Calculated properties

At the HSE06 level, ordered Hf<sub>0.2</sub>Ti<sub>0.8</sub>N [I4/mmm] (+2.25% [110] uniaxial strain, lateral dimensions fixed) shows a calculated band gap of 0.00 eV.

At the HSE06 level, La<sub>4</sub>AgSe<sub>7</sub> [C2/m] shows a calculated band gap of 0.00 eV.

According to HSE06, CaLaSe<sub>2</sub> [P4/mmm] (under biaxial strain of +1.5% in the (001) plane) has a calculated band gap of 0.00 eV.

At the PBEsol level, Ni<sub>8</sub>In [I4/mmm] (alternating spin-up and spin-down (001) planes) shows a calculated band gap of 0.00 eV.

According to HSE12s, D019 Ni<sub>3</sub>In (8 GPa) has a calculated band gap of 0.00 eV. In the lab, Ni3In (P63/mmc) at ambient pressure shows a band gap of 0 eV (a metal, no gap).

According to HSE03, Cu4In3Sn3Sb2 [R3m] has a calculated band gap of 0.00 eV.

At the LDA level, LiNa<sub>2</sub>VSe<sub>4</sub> [I-42m] shows a calculated band gap of 0.68 eV.

At the WC level, AgCuPS4 [I-4] shows a calculated band gap of 0.00 eV.

At the r²SCAN level, ordered Si<sub>0.5</sub>Sn<sub>0.5</sub> [P3m1] (under biaxial strain of -2.25% in the (0001) plane) shows a calculated band gap of 0.55 eV.

According to mBEEF, InGaPSb [P-4m2] (remark: doubtful: so small a gap may close between the k-points) has a calculated band gap of 0.06 eV.

According to HISS, YZnSn [P6<sub>3</sub>/mmc] has a calculated band gap of 0.00 eV.

At the PBEsol level, Lu<sub>3</sub>O [P6<sub>3</sub>/mcm] (under biaxial strain of +1.6% in the (10-10) plane) shows a calculated band gap of 0.00 eV.

According to SOGGA11, CsUCuSe<sub>3</sub> [Cmcm] has a calculated band gap of 0.00 eV.

According to HSE06, BaTaSbO<sub>6</sub> [P312] has a calculated band gap of 4.43 eV.

According to HSE06, NbMo<sub>2</sub>O<sub>8</sub> [P-3m1] (lattice fixed to that of CrMo<sub>2</sub>O<sub>8</sub>) has a calculated band gap of 0.00 eV.

At the HSE06 level, Pb<sub>2</sub>BiInS<sub>5</sub> [Cmc2<sub>1</sub>] shows a calculated band gap of 2.05 eV.

According to HSE06, NaInSbH [P6<sub>3</sub>mc] has a calculated band gap of 1.49 eV.

According to HISS, C30H36Br2N2O4 [P-1] has a calculated band gap of 2.87 eV.

According to r2SCAN+D4, CH3F2NOS [P-1] has a calculated band gap of 5.66 eV.

At the WC level, kyanite (Al<sub>2</sub>SiO<sub>5</sub>) [P-1] shows a calculated band gap of 5.67 eV. In experiments on it, the band gap is 9.4 eV (kyanite, 300 K, normal-incidence specular reflectance).

According to PBEsol, CsZnCdBO<sub>3</sub>Cl<sub>2</sub> [R3] (0.5 GPa) has a calculated band gap of 3.20 eV.

At the PBE0 level, ZrPt<sub>2</sub>Se<sub>6</sub> [C2/m] shows a calculated band gap of 1.58 eV.

According to rev-vdW-DF2, Ti<sub>4</sub>PtSe<sub>10</sub> [P-3m1] has a calculated band gap of 0.00 eV.

At the HSEsol level, Hf<sub>3</sub>ZrBi<sub>2</sub>As<sub>2</sub> [P3m1] shows a calculated band gap of 0.00 eV.